{"compound": "Ga3 La1 Te4", "space_group": "I422", "method": "PET-OMat-S (machine-learned potential)", "enthalpy of formation [eV/atom]": -0.57}
{"compound": "Cd1 Fe4 P4 S1", "space_group": "I4/mmm", "method": "r²SCAN", "remark": "doubtful: it includes the strain energy of another functional's geometry", "enthalpy of formation [eV/atom]": 0.26}
{"compound": "willemite-II trisilicon tetranitride", "measured": "Si3N4 (P63): formation enthalpy = -828 kJ/mol (powder, 298.15 K, fluorine combustion calorimetry)", "method": "r²SCAN", "remark": "doubtful: it includes the strain energy of another functional's geometry", "enthalpy of formation [eV/atom]": -1.23}
{"compound": "ordered Sn0.25Ge0.375Si0.375", "space_group": "P3m1", "method": "LAK", "enthalpy of formation [eV/atom]": 0.17}
{"compound": "Mn2CoAgSb2", "space_group": "R3m", "method": "GGA-PBE", "enthalpy of formation [eV/atom]": 0.06}
{"compound": "yttrium sesquiselenide (Y2Se3)", "space_group": "Pnma", "method": "rev-vdW-DF2", "enthalpy of formation [eV/atom]": -1.95}
{"compound": "Cl2 Cu1 F2 Sb1", "space_group": "P4mm", "method": "PBE+D3(BJ)", "enthalpy of formation [eV/atom]": -1.24}
{"compound": "molybdenum monophosphide (MoP)", "space_group": "P6_3/mmc", "method": "r²SCAN+rVV10", "remark": "doubtful: it includes the strain energy of another functional's geometry", "enthalpy of formation [eV/atom]": -0.65}
{"compound": "Ba1 F2 Hf1 O2", "space_group": "R3m", "method": "GGA-PBEsol", "remark": "doubtful: it includes the strain energy of another functional's geometry", "enthalpy of formation [eV/atom]": -3.47}
{"compound": "ordered Hf0.25Zr0.75N", "space_group": "C2/m", "method": "PET-MAD-S 1.6 (machine-learned potential)", "enthalpy of formation [eV/atom]": -1.97}
{"compound": "Re1 Se2 Te2 W1", "space_group": "P3m1", "method": "LDA", "remark": "doubtful: it includes the strain energy of another functional's geometry", "enthalpy of formation [eV/atom]": -0.12}
{"compound": "Cu1 Sc2 Si4 Zn1", "space_group": "P-4m2", "method": "GGA-PBEsol", "enthalpy of formation [eV/atom]": -0.47}